Q: What does PBE give for a free-standing 2D crystal of ZnSnBr6?
A: The calculated energy gap is 2.1 eV.

Q: What does PBE give for GaAl5As5P (Pmm2)?
A: The mean nearest-neighbour (NN) distance of phosphorus for a coordination number of 4 is 2.409 Å.

Task: estimate the HSE06 result for the (001) face of B1 KCl (6.2 Å film).
Answer: valence band maximum below the vacuum level 7.2 eV
In the lab, KCl (Fm-3m) shows an ionisation energy of 8.72 eV (photoelectric threshold).

Task: estimate the r2SCAN result for a free-standing 2D crystal of Cd2PbBr6 (remark: doubtful: the cell and its end members may not have kept one structure).
Answer: alloy formation energy referenced to the corresponding PbBr2 and CdBr2 sheets 8.517 meV/atom

Task: estimate the PBEsol result for the (11-20) face of trigonal GaAlBi2 (P3m1, #156) (11.2 Å film).
Answer: electron affinity 4.0 eV

Q: What does PET-OMat-S (machine-learned potential) give for orthorhombic WGeSi (Cmcm, #63) (remark: without LO-TO splitting)?
A: The ω_max(Γ) is 360 1/cm.

Q: What does rVV10 give for NbWS3Te (P3m1) (under +0.8% of biaxial strain in the (0001) plane (on the ordered crystal's own axes)) (remark: doubtful)?
A: The average DOS within approximately ±0.4 eV of the Fermi level is 0.426 states/eV per atom.

Task: estimate the PBEsol result for trigonal IrCo2Ni (P3m1, #156).
Answer: maximum atom-resolved spin moment 1.739 μ_B

Q: What does PBEsol give for orthorhombic WMo (Cmme, #67) (under -1.6% of biaxial strain in the (001) plane ({110} on the underlying cubic axes)) (remark: doubtful)?
A: The average DOS within approximately ±0.4 eV of the Fermi level is 0.520 states/eV per atom.

Q: What does HSE06@PBE give for a free-standing 2D crystal of monoclinic Ge2SSe (P21/m, #11) (1 layer)?
A: The electron affinity is 3.1 eV.

Task: estimate the revPBE+D3(BJ) result for a neutral Au vacancy (2-fold site) in CsAuBr3 perovskite (I4/mmm) (30-atom cell, from the pure elements) (remark: doubtful: it includes the strain energy of another functional's geometry).
Answer: formation enthalpy 0.9 eV

Q: What does SevenNet-0+D3(BJ) (machine-learned potential) give for double perovskite Ba2YNbO6?
A: The mean atomic volume is 15 Å3/atom.
Measurements on it find a volume of 14.99 Å³/atom (diffraction).

Task: estimate the LDA result for the (110) face of zinc-blende SiGe (F-43m, #216) (9.8 Å film, hydrogen-capped).
Answer: calculated energy gap 1.0 eV
As measured, Si0.5Ge0.5 (alloy, amorphous) has an optical gap of 1.43 eV (film, hydrogenated a-Si,Ge:H, about 50 at.% Ge, magnetron sputtered, Tauc plot).

Task: estimate the r2SCAN result for a neutral nickel vacancy defect (Vac_Ni) in orthorhombic Fe2PtNi (Cmmm, #65) (32-atom cell).
Answer: average outward relaxation of the first-neighbor shell around the defect 0.015 Å and maximum host-atom displacement Δr_max 0.096 Å

Task: estimate the r2SCAN result for arsenic on the sulfur site (As_S) in rhombohedral ZnGaPS (R3m, #160) (1 in 7).
Answer: length of lattice vector a 3.836 Å, cell parameter along the c axis 18.97 Å, ⟨dNN⟩ (dopant site, 4-fold coordination) 2.386 Å and ΔV_atom/V_atom 0.860 %

Task: estimate the LDA result for a free-standing 2D crystal of monoclinic VSnS2Se2 (Pm, #6) (1 layer).
Answer: average DOS within approximately ±0.2 eV of the Fermi level 0.503 states/eV per atom